monoclinic ordered WS1.25Se0.75 in Cm, Cm site ordering, fraction of unlike pairs = 40%; PBE+D3(BJ); average volume per atom: 18.3 Å³/atom
orthorhombic WTi3Si4 in Pmmm; PW91; N(E) within ~0.2 eV of EF: 0.607 states/eV per atom
21R-SiC in R3m, +3.6% biaxial strain in the (0001) plane; DFT (PBE); average volume per atom: 11.2 Å³/atom; vs measured: unstrained SiC (P3m1): volume 10.33 Å³/atom (diffraction)
trigonal NbMnBr6 in P-31m; DFT-LDA; magnetic moment per atom: 0.50 μB/atom
hexagonal GST-147 in P-3m1, uniaxial [0001] strain of +1%; DFT-LDA; E(ε) − E(0): 0.377 meV/atom; uniaxial stress (tension positive): 0.407 GPa
orthorhombic WHfCN in Pmn21; DFT (PBE); N(E) within ~0.2 eV of EF: 0.647 states/eV per atom
PtCoNiSi6 in Imm2; DFT-LDA (remark: doubtful: it includes the strain energy of another functional's geometry); formation energy: -0.52 eV per atom
B2 CdSc in Pm-3m; SevenNet-0 (machine-learned potential); compression modulus: 64 GPa
rhombohedral LiNaAs2F12 in R-3m, under 3 GPa; HSE06@PBE; computed smallest valence-to-conduction band gap at the same k-point: 7.436 eV
rhombohedral BiSbSTe2 in R3m; SevenNet-0+D3(BJ) (machine-learned potential); formation energy: -0.28 eV per atom
rhombohedral Hf3Si3N8 in R3; DFT-LDA; average electron effective mass: 1.02 mₑ
tetragonal NiRu2IrGe2 in P-4m2; DFT (PBE); ρ_calc: 11.62 g/cc; average nearest-neighbor distance ⟨dNN⟩: 2.450 Å; unit-cell edge length a: 3.702 Å; c: 6.237 Å; average distance from the Ru site to its 13 nearest neighbors: 2.881 Å
hexagonal HgK6Te4 in P63mc; PET-MAD-S 1.6 (machine-learned potential) (remark: without LO-TO splitting); highest-frequency Γ mode without LO–TO splitting: 145 cm^-1
InGaSSe, sheet, -0.75% biaxial strain in its plane; DFT (PBEsol) (remark: doubtful); electron affinity χ: 4.32 eV
rhombohedral AlZn2Gd in R-3m; PBE+U; largest local magnetic moment (spin contribution): 6.970 μ_B
cubic RbSb2 in Fd-3m; DFT (PBEsol); compression modulus: 36 GPa
trigonal Zn2Hg2S3Se in P3m1; DFT (PBEsol); computed smallest valence-to-conduction band gap at the same k-point: 0.190 eV
SrSnNbTiO6 in F-43m; DFT (PBE); unit-cell edge length a: 8.010 Å; ρ_calc: 5.727 g/cc; average nearest-neighbor distance ⟨dNN⟩: 2.162 Å; min. Nb–1NN distance: 2.014 Å; distance from Nb to its farthest first-shell neighbor: 2.014 Å
monoclinic ordered GeS0.5Se0.5 in P21/m, biaxial ε∥ = +2.4%, (001) plane; rev-vdW-DF2; average electron effective mass: 0.28 mₑ
hydrophilite (calcium chloride), biaxial ε∥ = +2%, (100) plane; DFT (PBEsol) (remark: without LO-TO splitting); highest-frequency Γ mode without LO–TO splitting: 243 cm^-1
Rh2O3(III)-type indium(III) oxide, biaxial ε∥ = +1.5%, (001) plane; PET-MAD-S 1.6 (machine-learned potential); average volume per atom: 12.7 Å³/atom; vs measured: unstrained In2O3 (R-3c): volume 12.61 Å³/atom (diffraction)
Sn2GePb in Pmm2; DFT (PBEsol); unit-cell edge length a: 4.508 Å; lattice parameter b: 4.559 Å; c: 6.462 Å; ρ_calc: 6.468 g/cc; average nearest-neighbor distance ⟨dNN⟩: 2.740 Å; min. Sn–1NN distance: 2.696 Å
SrSnPb2 in P4/mmm, at 0.5 GPa; r2SCAN meta-GGA (remark: doubtful); N(E) within ~0.2 eV of EF: 0.376 states/eV per atom; Fermi-surface average of vF: 5.000 10⁵ m/s
trigonal ordered Ga0.5Al0.5P in P3m1, uniaxial [11-20] strain of -0.75%; PET-OMat-S (machine-learned potential); E(ε) − E(0): 0.463 meV/atom; uniaxial stress (tension positive): -0.957 GPa